| formula | symmetry | case | functional | result | experimental value |
|---|---|---|---|---|---|
| CdCo2P2 | I4/mmm | under biaxial strain of +1.5% in the (100) plane, other dimensions fixed | optB88-vdW | DOS near EF (about ±0.2 eV) 0.734 states/eV per atom; strain energy 5.915 meV/atom; mean in-plane normal stress in the tension-positive convention 4.440 GPa | - |
| Ba2Cu2CoO2S2 | I4/mmm | external pressure of 3 GPa | EV93 | DOS near EF (about ±0.2 eV) 0.283 states/eV per atom; spin polarization near the Fermi level -62.86 %; maximum spin magnetic moment on a single atom 1.919 Bohr magnetons | Ba2Cu2CoO2S2 (I4/mmm) at ambient pressure: ordered moment = 4.45 μB (for Co, powder neutron diffraction) |
| Hf2AuC | R3m | - | optPBE-vdW | DOS near EF (about ±0.2 eV) 0.921 states/eV per atom; average Fermi velocity 2.783 10⁵ m/s | - |
| Ti2Cr | Cmcm | under uniaxial strain of +2.4% in the [010] direction, other dimensions fixed | TPSS | DOS near EF (about ±0.2 eV) 1.461 states/eV per atom | - |